First-principles data

When a neutral missing Rh atom (site 2 of 2) in TaRu₂RhAl₂ (P4mm) (48-atom cell) is calculated with r2SCAN, the density of states within about 0.4 eV of the Fermi level is 0.564 states/eV per atom.
We ran r2SCAN on a Ti substitutional on Ca in Ca₂RhIn₃ (R3̄m) (1 in 8) (remark: doubtful) and found that its substitution energy is 1.59 eV.
We ran PBEsol on a Cr substitutional on Nb in NbPt₂ (Immm) (1 in 9) (remark: doubtful) and found that its net spin moment of the cell is 1.137 μB.
We ran r2SCAN on a Cd substitutional on In in Mg₂NbIn (P4/mmm) (1 in 8) and found that its lattice constant a is 4.235 Å, its lattice constant c is 4.361 Å, its mean distance from the doped site to its 12 nearest neighbours is 3.015 Å and its change in volume per atom is -0.162 %.
We ran PBEsol on In6Al4P7NAs2 (Pm) and found that its volume is 22.6 Å³/atom.
When a Zr substitutional on W (site 1 of 3) in TaNbW₄Mo₂ (P4̄m2) (25% Zr) is calculated with r2SCAN, the density of states within about 0.4 eV of the Fermi level is 0.731 states/eV per atom.
We ran HSE06 on a (100) surface slab of Na₄InBr₅ (about 14 Å thick ({310} on the underlying cubic axes), with Ag for the outermost Na) and found that its electron affinity is 2.93 eV.
When the (110) surface of Sc₄AuSe₃ (P2/c) (9.8 Å film) is calculated with r2SCAN, the mean distance to the nearest neighbour is 2.630 Å, the distance between the film's outermost nuclei is 9.048 Å and the shortest distance between two atoms is 2.533 Å.
We ran HSE06 on the (110) surface of Nb₂VMo (Fm3̄m) (8.9 Å film) and found that its calculated band gap is 0.00 eV.
We ran PET-OMat-S (machine-learned potential) on a neutral N interstitial in InAlN₂ (Pmn2₁) (32-atom cell, from the pure elements) and found that its formation energy is 3.83 eV.
When the (110) surface of MgHfPtPd (F-43m) (6.8 Å film) is calculated with HISS (remark: doubtful: it includes the strain energy of another functional's geometry), the surface energy is 1.49 J/m2.
We ran r2SCAN on ZrSnS₃Se (C2/m) and found that its lattice constant a is 12.89 Å, its lattice constant b is 7.511 Å and its lattice constant c is 7.384 Å.
When BaPdIn (C2/m) is calculated with PBEsol (remark: without LO-TO splitting), the highest zone-center phonon frequency is 180 cm-1.
We ran LDA on a N substitutional on O (1-fold site) in BaYP₂O₈ (P3̄m1) (1 in 24) (remark: doubtful: it includes the strain energy of another functional's geometry) and found that its substitution energy is 4.40 eV.
When a neutral missing Ge atom (site 3 of 4) in SnSi₅C₂Ge₄ (P3m1) (36-atom cell) is calculated with PBEsol, the density of states within about 0.4 eV of the Fermi level is 0.191 states/eV per atom.
When V₄Fe₄Ir₅ (I4/m) is calculated with r2SCAN, the density of states within about 0.4 eV of the Fermi level is 0.921 states/eV per atom.
We ran MS1 on monoclinic zinc diarsenide (remark: doubtful: it includes the strain energy of another functional's geometry) and found that its formation energy is -0.16 eV/atom. In experiments on it, the formation enthalpy is -73.61 kJ/mol (emf of a molten-salt cell).
When the (010) surface of Pt₆Ni₅Si (Cmmm) (11.5 Å film) is calculated with r2SCAN, the density of states within about 0.2 eV of the Fermi level is 0.962 states/eV per atom, the spin polarisation near the Fermi level is -61.11 % and the largest spin moment on one atom is 1.081 μB.
We ran HSE06 on a Mn substitutional on In in Pd₃In (Pm3̄m) (1 in 8) and found that its density of states within about 0.4 eV of the Fermi level is 0.539 states/eV per atom, its spin polarisation near the Fermi level is -1.43 %, its net spin moment of the cell is 4.492 μB and its largest spin moment on one atom is 4.467 μB.
When neutral Ge on the Nb site in half-Heusler NbIrGe (24-atom cell) is calculated with PBEsol (remark: doubtful: the moment doesn't fit the electron count, so bands are partly filled on this k-mesh), the net spin moment of the cell is 0.729 μB and the largest spin moment on one atom is 0.040 μB.
When the (110) surface of CrMn₂Co (P4/mmm) (4.0 Å film) is calculated with PBEsol (remark: doubtful), the work function is 4.78 eV.
We ran BLYP+D3(BJ) on a neutral Cd-on-Zn antisite (next to 2 S and 2 Se) in Cd3Zn3S4Se2 (P-4m2) (24-atom cell, from the pure elements) and found that its formation energy is 0.41 eV.
We ran HSE06 on a Ta substitutional on Ga in zinc-blende gallium phosphide (F4̄3m) (1 in 16) and found that its calculated gap between filled and empty levels is 1.175 eV, its net spin moment of the cell is 2 μB and its largest spin moment on one atom is 1.134 μB.
When ScAlInTe₄ (Imma) is calculated with PET-MAD-S 1.6 (machine-learned potential), the transverse speed of sound in a polycrystal is 1.883 km/s and the elastic Debye temperature is 199.1 K.
When CeY2In3 (P4/mmm) is calculated with HSE06 (remark: doubtful), the volume is 27.4 Å³/atom.
When a neutral H interstitial in Ba3Nb4O12 (Im-3m) (38-atom cell) is calculated with HSE06 (remark: doubtful: the k-mesh, or the interpolation on it, may be too coarse), the density of states within about 0.4 eV of the Fermi level is 0.176 states/eV per atom.
When the (101̄0) surface of BaTiBi₃ (P6₃/mmc) (6.5 Å film) is calculated with PBEsol, the surface energy is 0.34 J/m2.
We ran HISS+SOC on the (100) surface of PbSe2 (I4/mcm) (12.8 Å film) and found that its electron affinity is 4.85 eV.
We ran WC on PdIn₃ (Cmcm) and found that its density of states within about 0.4 eV of the Fermi level is 0.359 states/eV per atom.
When Ir₄As₄TeSe₃ (R3) is calculated with MACE-MPA-0 (machine-learned potential), the formation energy is -0.48 eV/atom.
We ran r²SCAN+SOC on the (110) surface of Sc3Pd2Zn (P4/mmm) (9.3 Å film) and found that its density of states within about 0.2 eV of the Fermi level is 0.737 states/eV per atom.
We ran r²SCAN+D3(BJ)-ATM on an As substitutional on Te (6-fold site) in AgTeO₃ (P2₁/m) (1 in 8) (remark: doubtful: it includes the strain energy of another functional's geometry) and found that its substitution energy is 0.04 eV.